Simulation summary

Crystal & Space group & System & experiment & Theory & Calculated direct gap E$_g$,dir [eV] \\
\hline
TaVO5 & P21/m & -3% biaxial strain in the (010) plane & - & PBEsol & 1.594 \\
zincblende BP & - & - & BP (F-43m): smallest direct gap = 4.25 eV (film, photo- and electroreflectance) & PBE & 3.425 \\